PBEsol+D3(BJ) predicts that LaO2 (Fm-3m) (remark: doubtful: a missing or small moment may come from starting with too little spin, or none) has an electronic DOS in a window of about ±0.2 eV centered on the Fermi energy of 1.887 states/eV per atom and an average Fermi velocity of 1.644 10⁵ m/s.
GGA-PBEsol predicts that Cs3OsO4 (I4/mmm) has a magnetic moment per atom of 0.12 μB/atom.
GGA-PBEsol gives ordered RhCoHgAl0.75Ga0.25 (P-43m) (6 GPa) a calculated band gap of 0.00 eV.
GGA-PBEsol gives YSc2GaN4 (Cm) an incompressibility of 180 GPa.
WC predicts that Ta4Mo3 (C2/m) has an electronic DOS in a window of about ±0.2 eV centered on the Fermi energy of 0.699 states/eV per atom.
GGA-PBEsol gives Ti3GaC (Pm-3m) (+1.5% biaxial strain in the (001) plane) an average volume per atom of 14.3 Å3/atom.
HSE predicts that Mg2SnSe4 (I-42m) has a calculated minimum direct band gap of 2.782 eV, an isotropic shear modulus μ (Hill approximation) of 12.63 GPa, an aggregate Young's modulus Y (VRH) of 32.61 GPa, a second-order elastic constant C11 of 35.37 GPa, a second-order elastic constant C12 of 16.35 GPa and a second-order elastic constant C13 of 23.89 GPa.
mBJ gives CuMnO2 (P-1) a calculated band gap of 1.17 eV.
PET-MAD-S 1.6 (machine-learned potential) predicts that BiNbO4 (I41/amd) (remark: without LO-TO splitting) has a highest phonon wavenumber at q = 0 (without LO–TO splitting) of 860 1/cm. Measurements on BiNbO4 (Pnna) find a highest zone-centre phonon of 894 cm⁻¹ (powder, Raman scattering at room temperature).
r²SCAN predicts that Ti3Cu5 (Cmmm) (on the lattice of Ti3Co5) has an electronic DOS in a window of about ±0.2 eV centered on the Fermi energy of 0.874 states/eV per atom.
MACE-MPA-0 (machine-learned potential) gives Mg5Pd3 (Cmmm) a formation energy of -0.55 eV per atom.
PBE0 gives NbSI2 (C2) (in the NbSBr2 lattice) a calculated minimum direct band gap of 2.411 eV.
MGGAC predicts that Cs2LiRhF6 (Fm-3m) (on the lattice of Rb2LiRhF6) has a calculated minimum direct band gap of 3.241 eV.
MGGAC gives PbBF5 (Pmn2_1) (remark: doubtful) an electron effective mass of 1.76 m_0.
HSE gives MgP2O6 (C2/m) a photon energy at which the absorption coefficient reaches 10 μm⁻¹ of 8.694 eV, a reflectance R at λ = 589 nm of 5.400 %, a n(589 nm) of 1.605, an imaginary part of the refractive index at 589 nm of 0.000, a n(193 nm) of 1.741 and an imaginary part of the refractive index at 193 nm of 0.000. As measured, MgP2O6 (amorphous) has a refractive index of 1.4974 (at 546.1 nm).
PET-OMat-S+D3(BJ) (machine-learned potential) predicts that COS (R3m) (remark: without LO-TO splitting) has a highest phonon wavenumber at q = 0 (without LO–TO splitting) of 2027 1/cm. In the lab, COS (R3m) shows a highest zone-centre phonon of 2004 cm⁻¹ (film, 65 K, infrared transmission at normal incidence).